Calculated properties

MVS run on (0001)-oriented magnesium boron nitride surface (space group P6_3/m), 8.9 Å thick finished: computed minimum direct energy gap = 2.929 eV
r²SCAN+rVV10 run on MgGe2I6 (space group C2/m), two-dimensional (2D) nanosheet, 1L finished: computed minimum direct energy gap = 2.683 eV
GGA-PBEsol run on (100)-oriented NaO2Cl surface (space group C2/c), 5.8 Å thick finished: computed minimum direct energy gap = 3.091 eV
GGA-PBEsol run on LaAuS2 (space group R-3m) finished: computed minimum direct energy gap = 2.449 eV
HSE run on (100)-oriented ScBiO3 surface (space group Pnma), 8.8 Å thick finished: computed minimum direct energy gap = 3.356 eV
HSE run on TeO2 (space group Fdd2), (010) surface, 10.6 Å film finished: computed minimum direct energy gap = 4.833 eV; vs measured: bulk TeO2 (alpha-TeO2 (paratellurite), P41212): smallest direct gap = 3.79 eV (powder, diffuse reflectance spectroscopy)
sX-LDA run on (100)-oriented MgCd2O3 surface (space group Cmc2_1), 5.3 Å thick finished: computed minimum direct energy gap = 2.503 eV
HSEsol+SOC run on (001)-oriented mercury sulfide surface (space group P4_2/mnm), 12.5 Å thick finished: computed minimum direct energy gap = 1.225 eV; vs measured: bulk HgS (P3221): band gap = 2.0 eV